Calculated properties

Q: What does an independent-particle absorption spectrum (r²SCAN, shifted to HSE06's gap) give for ZnNa<sub>4</sub>PBr<sub>3</sub> [P6<sub>3</sub>/mmc, No. 194] (gap: HSE06, wavelength: 589, thickness: 500)?
A: The theoretical blueshift of the optical absorption onset from the electronic band gap is 0.01 eV, the optical constant n at 589 nm is 2.22 and the birefringence at 589 nm is 0.454.

Q: What does DFT-r2SCAN give for GaTi<sub>2</sub> [P6<sub>3</sub>/mmc, No. 194]?
A: The largest atomic magnetic moment is 0.34 Bohr magnetons, the μ<sub>0M</sub> is 0.16 T, the spin polarization ratio at the Fermi energy (absolute value) is 22 % and the E(lowest non-FM order) − E(FM) is 1 meV per magnetic atom.

Task: estimate the r²SCAN with independent particles and HSE06's gap, at 589 nm result for KSbP<sub>2</sub>O<sub>8</sub> [R-3, No. 148].
Answer: Δn at 589 nm (for hν < direct E<sub>g</sub>) 0.054 and n at 589 nm (for ħω < direct E<sub>g</sub>) 1.64

Task: estimate the r²SCAN+rVV10 result for CsCl-type ThSb.
Answer: magnetic moment 0.34 μ_B/atom

Q: What does DFT-r2SCAN give for ThOTe [P4/nmm, No. 129]?
A: The atomic volume is 24.4 Å^3/atom.
Measurements on it find a volume of 21.47 Å³/atom (diffraction).

Task: estimate the DFT-PBEsol result for HgSrSi [P6<sub>3</sub>/mmc, No. 194].
Answer: phonon-limited resistivity along the most conductive direction at room temperature 60.48 μΩ cm, resistivity anisotropy ρ<sub>max</sub>/ρ<sub>min</sub> 3.26, phonon contribution to the electrical resistivity at 77 K (Ziman formula) 14.55 μΩ cm, temperature coefficient of the phonon-limited resistivity at room temperature 0.35 % per K, Drude relaxation time at room temperature 13.0 fs and unscreened plasma energy ħω_p calculated with the PBEsol functional 2.18 eV

Task: estimate the DFT-r2SCAN result for B<sub>2</sub>S<sub>3</sub> [P6<sub>3</sub>/mcm, No. 193].
Answer: atomic volume 19.4 Å^3/atom
Experiment gives B2S3 (P21/c) a volume of 20.04 Å³/atom (diffraction).

Task: estimate the vdW-DF-cx result for TlHS [Pmc2<sub>1</sub>, No. 26].
Answer: atomic volume 20.0 Å^3/atom

Task: estimate the DFT-r2SCAN result for Zr2RuRh [Fm-3m].
Answer: formation energy with respect to competing phases 55 meV atom⁻¹ and Fermi-level density of states 0.79 per eV per atom

Q: What does DFT-r2SCAN give for CuNi<sub>4</sub>La [P-6m2, No. 187]?
A: The atomic volume is 14.2 Å^3/atom.

Q: What does DFT-r2SCAN give for GaPtMg<sub>2</sub> [F-43m, No. 216]?
A: The density ρ is 8.11 g/cm³, the atomisation energy per atom is 3.52 eV atom⁻¹ and the Fermi-level density of states is 0.252 per eV per atom.

Task: estimate the optB86b-vdW result for Hg<sub>2</sub>PbI<sub>6</sub> [P1, No. 1].
Answer: atomic volume 41.1 Å^3/atom